DFT results

We ran r2SCAN meta-GGA on Ag2TlAsS4 (I222, orthorhombic) and found that its atomic volume is 24 Å³/atom.

We ran r2SCAN meta-GGA on V5CrPd2 (P-4m2, tetragonal) (remark: doubtful) and found that its atomic volume is 14 Å³/atom.

We ran r2SCAN meta-GGA on NbNi8 (I4/mmm, tetragonal) (remark: doubtful) and found that its atomic volume is 11 Å³/atom.

We ran r²SCAN+SOC on Sr2MgZn (P4/mmm, tetragonal) and found that its atomic volume is 33 Å³/atom.

When TlKS (Pnma) is calculated with SCAN, the atomic volume is 30 Å³/atom.

We ran r²SCAN+D3(BJ)-ATM on Mg2PdSn2 (I41/amd, tetragonal) and found that its atomic volume is 21 Å³/atom.

We ran r2SCAN meta-GGA on BaMgCu (P4/nmm) and found that its atomic volume is 30 Å³/atom.

When Ca2ZrSnPN3 (Pm, monoclinic) is calculated with MACE-MPA-0 (machine-learned potential), the atomic volume is 16 Å³/atom.

We ran DFT (PBEsol) on Pt2Pd2Ni5 (C2/m, monoclinic) and found that its atomic volume is 12 Å³/atom.

We ran DFT (PBEsol) on Sc2In2AlGa2N7 (Cm, monoclinic) and found that its atomic volume is 11 Å³/atom.

When HfRuCoAl (Imm2, orthorhombic) is calculated with r²SCAN+rVV10, the atomic volume is 14 Å³/atom.

In experiments on LiF (Fm-3m), the volume is 8.17 Å³/atom (diffraction). We ran DFT (PBEsol) on LiF and found that its atomic volume is 8 Å³/atom.

When ScCuSe2 (C2/m, monoclinic) is calculated with DFT (PBEsol), the atomic volume is 20 Å³/atom.

When Ni3GaC (R-3m, rhombohedral) is calculated with PET-OMat-S (machine-learned potential), the atomic volume is 11 Å³/atom.

When Sb4SiSe4S4 (Imm2, orthorhombic) is calculated with HSE06 hybrid DFT, the atomic volume is 28 Å³/atom.

We ran rigid-ion Morse (force field) on SiGe3O8 (Cc, monoclinic) and found that its atomic volume is 14 Å³/atom.

When InGa3Al2N6 (P31m, trigonal) is calculated with r2SCAN meta-GGA, the atomic volume is 12 Å³/atom.

We ran SevenNet-l3i5 (machine-learned potential) on Rb2In2Se3S (Pm) and found that its atomic volume is 29 Å³/atom.

When TiSn2S4Te2 (Cm) is calculated with r²SCAN+D3(BJ), the atomic volume is 26 Å³/atom.

When AuBiO2 (P21/m, monoclinic) is calculated with r²SCAN+D3(BJ), the atomic volume is 17 Å³/atom.

When Hf3ZrO8 (I-42m) is calculated with SevenNet-l3i5 (machine-learned potential), the atomic volume is 11 Å³/atom.

We ran r2SCAN meta-GGA on MnCu2Zn6 (C2/m, monoclinic) (remark: not the ground state) and found that its atomic volume is 13 Å³/atom.

We ran HISS on YbNi2P2 (Fmmm, orthorhombic) and found that its atomic volume is 14 Å³/atom.

We ran PET-MAD-S 1.6 (machine-learned potential) on Po4S5O3 (P-43m, cubic) and found that its atomic volume is 20 Å³/atom.